Calculated properties

| crystal | space group | theory | volume [A^3/atom] | experiment |
|---|---|---|---|---|
| Y2MgTe4 | Fd-3m | r2SCAN+rVV10 | 35 | - |
| La2Ti2Si2O11 | P21/c, monoclinic | r²SCAN | 13 | - |
| ZnBe4Te5 | Cmc21, orthorhombic | r²SCAN | 24 | - |
| Ta22TlGa5SnC16 | P3m1, trigonal | r²SCAN | 13 | - |
| IrSn3 | Cmce, orthorhombic | r²SCAN | 22 | - |
| CsIr2Al9 | P4/mbm, tetragonal | r²SCAN | 22 | - |
| Rb3Sc8S12 | P-3m1, trigonal | r2SCAN+rVV10 | 22 | - |
| Ca2MoO5 | C2 | r²SCAN | 15 | - |
| Sc6Ta3C8Br | P-31m, trigonal | r²SCAN | 13 | - |
| Hf4Zr16O37S | P1, triclinic | r²SCAN | 12 | - |
| iron diboride | P213, cubic | r²SCAN | 8 | FeB2 (P6/mmm): volume = 8.12 Å³/atom (diffraction) |
| Na13Nb4O17 | P-1, triclinic | r²SCAN | 12 | - |
| AgIrS2 | R-3m, rhombohedral | HSE06 | 20 | - |
| Gd4VO4Se4 | C2/m, monoclinic | r²SCAN | 19 | - |
| pyrite-type NiSe2 | Pa-3 | r²SCAN | 18 | volume = 17.67 Å³/atom (diffraction) |
| TiW2Au | P42/mmc, tetragonal | r²SCAN | 16 | - |
| CdZnTe2 | I-42d | HSE06+D3 | 30 | - |
| Ta7Nb2Au4C6 | P2/m | PBEsol | 14 | - |
| VW12Pb | P4/nmm | r²SCAN | 17 | - |
| molybdenum diboride | R-3m, rhombohedral | r²SCAN | 10 | MoB2 (P6/mmm): volume = 8.27 Å³/atom (diffraction) |
| Ra2Ba2O(O2)3 | Pmma, orthorhombic | r2SCANh | 19 | - |
| Ir3Pd13Sb16 | P2/m, monoclinic | r²SCAN | 20 | - |
| PbLu15W7TcO48 | P1 | r2SCANh | 12 | - |
| Cd3ZnTe4 | P-43m, cubic | r2SCAN+rVV10 | 33 | - |